When a Bi_Te center (site 1 of 2) in monoclinic Zn₃SSeTe [Pm, No. 6] (1 of 4 replaced) is calculated with r²SCAN, the lattice parameter a is 7.094 Å, the unit-cell edge length b is 3.991 Å, the unit cell dimension c is 9.984 Å, the average nearest-neighbor distance at the 4-coordinate dopant site is 2.638 Å and the lattice volume change on a per-atom basis is 0.431 %. When a Sb_Hf center in 1T-HfTe₂ [P3̄m1, No. 164] (1 of 9 replaced) is calculated with r2SCAN+rVV10, the lattice parameter a is 4.018 Å, the unit cell dimension c is 6.699 Å, the average nearest-neighbor distance at the 6-coordinate dopant site is 2.996 Å and the lattice volume change on a per-atom basis is 1.259 %. When a Pb_Li center in orthorhombic MnLiO₂ [Fddd, No. 70] (1 of 8 replaced) is calculated with HSE, the lattice parameter a is 8.478 Å, the unit-cell edge length b is 8.292 Å, the unit cell dimension c is 9.074 Å, the average nearest-neighbor distance at the 6-coordinate dopant site is 2.422 Å and the lattice volume change on a per-atom basis is 8.247 %. When a Zn_Pd center in tetragonal PdCoY₂C [P4/mmm, No. 123] (1 of 6 replaced) is calculated with r²SCAN, the lattice parameter a is 4.967 Å, the unit cell dimension c is 3.576 Å, the average nearest-neighbor distance at the 8-coordinate dopant site is 3.093 Å and the lattice volume change on a per-atom basis is 0.234 %. We ran GGA-PBEsol on a film, in (101) orientation, of TiHfSi (thickness ≈ 10 Å, indices referred to the ordered cell) and found that its lattice parameter a is 3.724 Å, its unit-cell edge length b is 8.140 Å, its avg. NN distance r_NN is 2.632 Å and its thickness t measured between outermost atomic centres is 8.563 Å. When a Nb_Mo center in tetragonal Mo₂TaVO₁₀ [P4mm, No. 99] (1 of 4 replaced) is calculated with r²SCAN, the lattice parameter a is 6.903 Å, the unit cell dimension c is 4.001 Å, the average nearest-neighbor distance at the 4-coordinate dopant site is 1.843 Å and the lattice volume change on a per-atom basis is 0.847 %. When monoclinic In₂ZnAg₄ [C2/m, No. 12] is calculated with r²SCAN, the lattice parameter a is 12.16 Å, the unit-cell edge length b is 3.001 Å, the unit cell dimension c is 7.413 Å, the mass per unit volume is 8.948 g/cm^3, the avg. NN distance r_NN is 2.772 Å and the β (conventional cell) is 94.41 degrees. We ran GGA-PBEsol on tetragonal Sr₂GeO₄ [I4/mmm, No. 139] and found that its lattice parameter a is 3.833 Å and its unit cell dimension c is 12.26 Å. We ran r²SCAN on trigonal BiK₃As₆Se₁₂ [P3̄, No. 147] and found that its lattice parameter a is 9.842 Å and its unit cell dimension c is 7.891 Å. Experimentally, it has a = 9.748, c = 7.652 Å (single crystal). We ran r²SCAN on Zn substituting for Li in LiMnBO3 [P-6] (1 in 6) (remark: not the ground state) and found that its lattice parameter a is 8.198 Å, its unit cell dimension c is 3.187 Å, its average nearest-neighbor distance at the 4-coordinate dopant site is 2.005 Å and its lattice volume change on a per-atom basis is 2.692 %. We ran r²SCAN on a Sn_In center in monoclinic Al₃GaIn₂Sb₆ [P2, No. 3] (1 of 4 replaced) and found that its lattice parameter a is 6.319 Å, its unit-cell edge length b is 6.335 Å, its unit cell dimension c is 9.932 Å, its average nearest-neighbor distance at the 4-coordinate dopant site is 2.883 Å and its lattice volume change on a per-atom basis is 0.890 %. When a Mo_In center in trigonal InSb [P3m1, No. 156] (1 of 18 replaced) is calculated with r²SCAN, the lattice parameter a is 4.626 Å, the unit cell dimension c is 7.585 Å, the average nearest-neighbor distance at the 4-coordinate dopant site is 2.711 Å and the lattice volume change on a per-atom basis is -0.246 %. When Pb4Sn2Se5Te [P3m1] is calculated with r²SCAN, the lattice parameter a is 4.372 Å and the unit cell dimension c is 21.48 Å. When BaPt3Cu2 [P6/mmm] is calculated with r²SCAN, the lattice parameter a is 5.518 Å and the unit cell dimension c is 4.101 Å. We ran r²SCAN on orthorhombic La₄Te₇ [Cmm2, No. 35] and found that its lattice parameter a is 9.023 Å, its unit-cell edge length b is 9.027 Å and its unit cell dimension c is 9.226 Å. We ran GGA-PBEsol on Ba2SrTi3O9 [Cm] and found that its lattice parameter a is 5.612 Å, its unit-cell edge length b is 16.79 Å and its unit cell dimension c is 3.947 Å.